## Ga1 N1, isolated sheet
PBE0@PBE results
calculated direct band gap: 4.452 eV

## Pb1 Se1 (Fm-3m), in the unit cell of BaSe
GGA-PBEsol results
calculated direct band gap: 0.704 eV
experiment: unstrained Pb1 Se1 (rocksalt, Fm-3m): smallest direct gap 0.29 eV (300 K, direct)

## Al1 F3 (Pm-3m)
GW (G₀W₀@PBE) results
calculated direct band gap: 13.35 eV
experiment: Al1 F3 (R-3c): band gap 11.0 eV (approximate value)

## Fe1 Ru1 S4 (P2/m), (010) plane strained biaxially by +0.5%
HSE results
calculated direct band gap: 2.301 eV

## spinel Ge3N4, uniaxial strain ∥ [110]: +1%
revTPSS results
calculated direct band gap: 1.789 eV

## O1 S1 Zr1 (P3m1)
GW (G₀W₀@PBE) results
calculated direct band gap: 3.503 eV

## B6 N5 P1 (R3)
GGA-PBE results
calculated direct band gap: 4.017 eV

## β-GeBr4, at a pressure of 2 GPa
r2SCAN+D3(BJ) results
calculated direct band gap: 3.308 eV

## rock salt SnTe (Fm-3m)
mBJ results
calculated direct band gap: 0.264 eV
experiment: band gap 0.3 eV (0 K)

## Ge1 N4 Si1 Zn2 (P21)
HSE06@PBE results
calculated direct band gap: 3.944 eV

## As1 Sb3 Se2 Te4 (Cm), in the unit cell of ScSb3Se2Te4
LDA results
remark: doubtful: the gap is so narrow that the bands may be crossed or inverted
calculated direct band gap: 0.062 eV

## Si2C3 (I-4m2), +1.2% uniaxial strain along [001]
GFN1-xTB (tight binding) results
calculated direct band gap: 2.424 eV

## Ge1 Nb1 S8 Si1 Y1 (I-4m2)
HSE results
calculated direct band gap: 1.738 eV

## In3GaTe2Se2 (P3m1), +1% biaxial strain in the (0001) plane, other dimensions held
HSE06@PBE results
remark: doubtful: a single step from semilocal orbitals may not be sound here
calculated direct band gap: 0.571 eV

## O2 Si1 (C2/c), uniaxial strain ∥ [100]: -0.75%
PW91 results
calculated direct band gap: 5.909 eV
experiment: unstrained O2 Si1 (P42/mnm): optical gap 8.75 eV (single crystal, 290 K, optical absorption threshold)

## Au2 K2 N3 P1 Zr2 (Fmm2), in the unit cell of Rb2Au2Zr2PN3
HSE06@PBE results
calculated direct band gap: 1.053 eV

## orthorhombic GeSe
LDA results
calculated direct band gap: 0.738 eV
experiment: smallest direct gap 1.15 eV (single crystal, room-temperature absorption)

## ordered Al0.5Ga0.5N (P3m1)
GW (G₀W₀@PBE) results
calculated direct band gap: 4.323 eV

## Mo1 Se1 Te3 W1 (P3m1)
PBE0@PBE results
calculated direct band gap: 1.908 eV

## Pb3Ge3WO12 (R3), -2% biaxial strain in the (0001) plane
PBE0@PBE results
calculated direct band gap: 5.640 eV

## SrBaHf2O6 (P4/mmm)
GW (G₀W₀@PBE) results
calculated direct band gap: 5.435 eV

## O4 Si1 Zr1 (I-4m2), (001) plane strained biaxially by -1.2%
GGA-PBE results
calculated direct band gap: 3.415 eV

## Cd2 Pb1 Sn1 Te8 Zn4 (Pm), (010) plane strained biaxially by +2.4%
HSE06@PBE results
calculated direct band gap: 1.861 eV

## thenardite (Na2SO4) (Fddd)
HSE06@PBE results
calculated direct band gap: 7.391 eV